crystal, space group, case, functional, remark, result, observed
tetragonal Fe5Co2Pt2Mn, P4/mmm, -, PBEsol, -, crystallographic density D_x 11.83 g cm⁻³; ⟨d_NN⟩ 2.454 Å; unit-cell parameter a 2.695 Å; lattice constant c 16.27 Å; ⟨d⟩ from the Mn site to its 12 NNs 2.498 Å, -
In3AlN4, C2/m, -1% uniaxial strain along [010], GFN1-xTB (tight binding), -, strain-induced change in total energy 0.703 meV/atom; uniaxial stress (tension positive) -1.681 GPa, -
trigonal lanthanum yttrium sulfide, P3m1, "ε = +1% along [11-20], all other strain components zero", HSE06@PBE, -, calculated energy band gap 3.14 eV, unstrained LaYS3 (P21/m): band gap = 2.0 eV (at an unstated temperature)
monoclinic In2GeSiO7, Cm, +3% [100]/[010] shear strain, SevenNet-l3i5 (machine-learned potential), -, strain-induced change in total energy 1.632 meV/atom; shear stress component 1.349 GPa, -
monoclinic magnesium tungsten oxide, -, -3% equibiaxial strain in (010), HSE06@PBE, -, calculated smallest direct gap 5.076 eV, "unstrained MgWO4 (P2/c): band gap = 4.95 eV (77 K, excitation threshold of thermally stimulated luminescence)"
cubic praseodymium monoarsenide, Fm-3m, -, PBEsol, -, magnetic moment 0.99 μB per atom, -
trigonal CuSbPCl, P3m1, -, MACE-MPA-0+D3(BJ) (machine-learned potential), -, volume 19.6 Å³/atom, -
trigonal ordered Ge0.875Si0.125, P3m1, -, PBE, -, incompressibility 61 GPa, -
monoclinic ordered CdS0.75Se0.25, Cm, -, PBE, -, shortest S–X distance (X in the first shell) 2.565 Å; first-shell S bond distance (max.) 2.593 Å, -
cubic manganese metal, P4_132, -, PET-MAD-S 1.6 (machine-learned potential), -, volume 10.6 Å³/atom, "Mn (I-43m): volume = 12.21 Å³/atom (298 K, diffraction)"
Pb2SnTiO6, Pmm2, -, PBE, -, volume 14.9 Å³/atom, -
trigonal ordered Hg0.5Zn0.5Se, P3m1, -0.8% equibiaxial strain in (10-10), MACE-MPA-0 (machine-learned potential), -, volume 26.9 Å³/atom, -
γ-titanium monoaluminide, -, -, PET-OMAD-S (machine-learned potential), -, volume 15.8 Å³/atom, -
FeNbS4, P-6m2, spins ferromagnetic, PBE+D3(BJ), -, magnetic moment 0.25 μB per atom, -
rhombohedral indium(III) phosphide, R-3m, -, GFN1-xTB (tight binding), -, volume 27.6 Å³/atom, InP (F-43m): volume = 25.03 Å³/atom (diffraction)
CaSn3O4, -, "sheet, +1% biaxial strain in its plane", PBE, doubtful, electron affinity (EA) 3.15 eV, -
monoclinic RuCoNi, P2_1/m, +0.5% equibiaxial strain in (100), vdW-DF2, -, magnetic moment 0.51 μB per atom, -
cubic dicobalt phosphide, Fm-3m, +2.25% equibiaxial strain in (001), r2SCAN, -, lowest Γ-point phonon frequency excluding acoustic modes (imaginary reported as negative) 281.4 1/cm, -
hexagonal boron nitride, P-6m2, +0.5% [11-20] uniaxial strain, LDA, without LO-TO splitting, ω_max(Γ) 1416 1/cm, "unstrained BN (hexagonal, P63/mmc): highest zone-centre phonon = 1370 cm⁻¹ (Lorentz oscillator parameters from literature infrared data)"
monoclinic Ga2NAs, Cm, -, r²SCAN+D4, -, calculated energy band gap 0.00 eV, -
tetragonal ordered Ga0.4Al0.6As, I-4m2, P = 6 GPa, TPSS, -, direction-averaged hole mass m_h (harmonic mean) 0.221 m_e, -
orthorhombic Pb3Zr2TiO9, Amm2, -, r²SCAN+rVV10, -, direction-averaged hole mass m_h (harmonic mean) 0.563 m_e, -
trigonal Ta3WC2, P-3m1, "P-3m1 ordering, 12% unlike pairs", r2SCAN, -, volume 13.5 Å³/atom, -
cubic Cr3AlN, Pm-3m, -, LDA, -, lowest Γ-point phonon frequency excluding acoustic modes (imaginary reported as negative) 147.6 1/cm, -